DFT results

## c-O₂Zr, external pressure of 1.5 GPa
PET-OMat-S (machine-learned potential) results
remark: without LO-TO splitting
highest zone-center phonon: 551 cm⁻¹
experiment: O2Zr (monoclinic, P21/c) at ambient pressure: highest zone-centre phonon = 753 cm⁻¹ (powder, Raman spectroscopy)

## anatase O₂Ti (I4₁/amd, tetragonal), applied [110]–[001] shear of +3%
DFT (PBEsol) results
remark: without LO-TO splitting
highest zone-center phonon: 622 cm⁻¹
experiment: unstrained O2Ti (anatase, I41/amd): highest zone-centre phonon = 639 cm⁻¹ (powder, Raman)

## CaPb3I8, sheet, +3% biaxial strain in its plane
PET-MAD-S 1.6 (machine-learned potential) results
remark: without LO-TO splitting
highest zone-center phonon: 162 cm⁻¹

## Ca₂FeNbO₆ (P4/mmm, tetragonal)
SevenNet-l3i5 (machine-learned potential) results
remark: without LO-TO splitting
highest zone-center phonon: 734 cm⁻¹

## AuPd₃ (Pm3̄m, cubic), using the Ag₃Au cell parameters
DFT (PBE) results
remark: without LO-TO splitting
highest zone-center phonon: 139 cm⁻¹

## AgAuO (P4/mmm, tetragonal)
DFT (PBE) results
remark: without LO-TO splitting
highest zone-center phonon: 412 cm⁻¹

## Te₂Zr (P3̄m1, trigonal)
PBE+D3(BJ) results
remark: without LO-TO splitting
highest zone-center phonon: 226 cm⁻¹

## rutile-type O₂Si, [110] axis strained uniaxially by +4.5%
DFT (PBEsol) results
remark: without LO-TO splitting
highest zone-center phonon: 894 cm⁻¹
experiment: unstrained O2Si (rutile (stishovite), P42/mnm): highest zone-centre phonon = 967 cm⁻¹ (Raman scattering)

## Li2SiWO6 (P4/m)
PET-MAD-S 1.6 (machine-learned potential) results
remark: without LO-TO splitting
highest zone-center phonon: 905 cm⁻¹

## AsCd₂Cl (R3̄m, rhombohedral)
PET-OMAD-S (machine-learned potential) results
remark: without LO-TO splitting
highest zone-center phonon: 160 cm⁻¹

## NbO₆SbSn₂ (P4/mmm, tetragonal)
SevenNet-0 (machine-learned potential) results
remark: without LO-TO splitting
highest zone-center phonon: 596 cm⁻¹

## FLaMg₂Te₃ (P6̄m2, hexagonal), ε_biax = +2.4% in the (0001) plane
DFT (PBEsol) results
remark: without LO-TO splitting
highest zone-center phonon: 273 cm⁻¹

## C15 ZrZn2 (Fd-3m), at 7.5 GPa
MACE-MPA-0 (machine-learned potential) results
remark: without LO-TO splitting
highest zone-center phonon: 259 cm⁻¹

## wurtzite GaN, applied [11̄00]–[0001] shear of +1.5%
GFN1-xTB (tight binding) results
remark: without LO-TO splitting
highest zone-center phonon: 461 cm⁻¹
experiment: unstrained GaN (P63mc): highest zone-centre phonon = 692 cm⁻¹ (300 K, inelastic x-ray scattering)

## β-MoSi2 (P6222), +1% biaxial strain in the (0001) plane
DFT (PBE) results
remark: without LO-TO splitting
highest zone-center phonon: 406 cm⁻¹
experiment: unstrained MoSi2 (I4/mmm): highest zone-centre phonon = 440 cm⁻¹ (Raman scattering)

## zinc-blende MgSe (F-43m)
AM05 results
remark: without LO-TO splitting
highest zone-center phonon: 272 cm⁻¹